Simulation summary

At the DFT-PBEsol level, SrHfBi2Sb4 in P4/mmm (at 2 GPa) (remark: doubtful: the k-mesh, or the interpolation on it, may be too coarse) shows a density of states at the Fermi level of 0.739 states/eV per atom.
According to B3PW91, HgCdS2 in P63mc has a calculated band gap of 1.35 eV.
At the PBEsol+D3(BJ) level, orthorhombic Al3PAs2 in Imm2 (remark: without LO-TO splitting) shows a highest zone-center phonon of 438 cm-1.
At the DFT-PBEsol level, monoclinic ordered Hf0.5Ti0.5N in C2 shows a density of states within about 0.4 eV of the Fermi level of 0.385 states/eV per atom.
According to DFT (LDA), Ag2AuCl3 in P-3m1 (remark: doubtful: it includes the strain energy of another functional's geometry) has a formation energy of -0.29 eV/atom.
At the SevenNet-l3i5 (machine-learned potential) level, monoclinic Na4RuIrO6 in C2 shows a formation energy of -1.26 eV/atom.
At the DFT-PBEsol level, monoclinic Li4Hg2SiGeO8 in Pm shows a volume of 11.5 Å³/atom.
At the DFT-r2SCAN level, tetragonal Pb3Sn2ZnS6 in P4mm shows a calculated band gap of 0.44 eV.
At the DFT-PBE level, rock-salt GeS shows a volume of 20.1 Å³/atom. In experiments on GeS (Pnma), the volume is 20.48 Å³/atom (diffraction).
At the DFT-PBE level, 2H-Ge (+1.2% biaxial strain in the (10-10) plane) (remark: without LO-TO splitting) shows a highest zone-center phonon of 274 cm-1. Experimentally, unstrained Ge (4-layer polytype, P63/mmc) has a highest zone-centre phonon of 299 cm⁻¹ (powder, Raman).
At the DFT (LDA) level, trigonal Al4TeSe2S in P3m1 (+1.6% uniaxial strain along [1-100], other dimensions held) shows a hole mass (harmonic mean over directions) of 0.305 m_e.
According to PBE+D3(BJ), tetragonal MgCdZn6S8 in P-42m has a hole mass (harmonic mean over directions) of 0.417 m_e.
According to DFT-PBE, orthorhombic Na5LiS6 in Amm2 has a lowest optical phonon at the zone centre (negative if imaginary) of -64.70 cm⁻¹, a mean electronic relative permittivity of 3.816 and a long-wavelength refractive index (mean over directions) of 1.953.
According to DFT (LDA), InGaAlP3 in Imm2 (+3% biaxial strain in the (001) plane, other dimensions held) has a calculated smallest direct gap of 0.868 eV.
According to PBE+U, hexagonal AgAuNi2O4 in P63/mmc has a volume of 12.0 Å³/atom.
According to DFT-PBEsol, rhombohedral ordered Cs0.5K0.5I in R-3m (at 2 GPa) has a shear modulus (Hill average) of 6.26 GPa, a Young's modulus (Hill average) of 17.02 GPa, an elastic constant C11 of 28.35 GPa, an elastic constant C12 of 11.88 GPa and an elastic constant C13 of 19.73 GPa.
At the DFT-PBE level, WGa2 in P63/mmc (remark: doubtful: it includes the strain energy of another functional's geometry) shows a formation energy of 0.59 eV/atom.
According to WC, cubic PtFe in Pm-3m (remark: not the ground state) has a volume of 13.8 Å³/atom. Experimentally, PtFe (P4/mmm) has a volume of 13.70 Å³/atom (diffraction).
According to PBE+D3(BJ), monoclinic BiSbSeTe2 in P21/m (+2.4% biaxial strain in the (010) plane) has a lattice constant a of 7.564 Å, a lattice constant b of 4.208 Å, a lattice constant c of 10.39 Å, a density of 6.886 g/cm³, a mean distance to the nearest neighbour of 2.900 Å and a shortest distance from Sb to its first shell of neighbours of 2.716 Å.
At the DFT-PBE level, tetragonal TiVO4 in I-4m2 (+2.25% biaxial strain in the (110) plane) shows a density of states within about 0.2 eV of the Fermi level of 0.523 states/eV per atom, a spin polarisation near the Fermi level of 96.65 % and a largest spin moment on one atom of 0.971 μB.
At the DFT-r2SCAN level, trigonal ordered Ta0.75Nb0.25P in P3m1 (remark: doubtful) shows a density of states within about 0.2 eV of the Fermi level of 0.413 states/eV per atom.
At the DFT-PBE level, tetragonal BaCu2O2 in I41/amd shows a volume of 17.0 Å³/atom. As measured, BaCu2O2 (I41/amd) has a volume of 16.48 Å³/atom (diffraction).
At the DFT-PBE level, AgTaO3 in R-3c shows an electron effective mass of 0.47 m_e.
At the revTPSS level, orthorhombic HfSn2SiO8 in Cmmm (+1.5% biaxial strain in the (001) plane) shows an electron effective mass of 0.27 m_e.
At the DFT-r2SCAN level, RuRhAl2 in P4/mmm shows a density of states within about 0.2 eV of the Fermi level of 0.375 states/eV per atom and a mean Fermi velocity of 5.994 10⁵ m/s.
At the PET-MAD-S 1.6+D3(BJ) (machine-learned potential) level, Ca4CBr4 in I4/mmm (remark: without LO-TO splitting) shows a highest zone-center phonon of 372 cm-1.
At the DFT-PBE level, Fe3PtNi2 in C2/m (+1% biaxial strain in the (001) plane) shows a lattice constant a of 8.299 Å, a lattice constant b of 3.678 Å, a lattice constant c of 5.159 Å, a density of 10.75 g/cm³, a mean distance to the nearest neighbour of 2.523 Å and a shortest distance from Fe to its first shell of neighbours of 2.503 Å.
According to SevenNet-0 (machine-learned potential), orthorhombic Fe5Co3 in Cmmm has a formation energy of -0.10 eV/atom.
At the HSE06@PBE level, NaNbO3 in R3c (+0.75% uniaxial strain along [0001]) shows a calculated band gap of 4.74 eV. Experimentally, unstrained NaNbO3 (Pbcm) has a band gap of 3.26 eV.
According to PW91, a sheet of MoTe2 (+4.5% uniaxial strain in its plane, at right angles to a shortest lattice vector) has an ionization potential of 4.97 eV.
According to PBEsol+U, rhombohedral BiFeO3 has a magnetic moment of 0.00 μB/atom. Experiment gives BiFeO3 (perovskite) a saturation moment per atom of 0.01 μB (in a saturating field, 5 K, weak ferromagnetism of canted antiferromagnet, epitaxial film, SQUID magnetometry).
At the HSE06@PBE level, tetragonal CsKCdSe2 in P-4m2 shows a calculated smallest direct gap of 2.110 eV.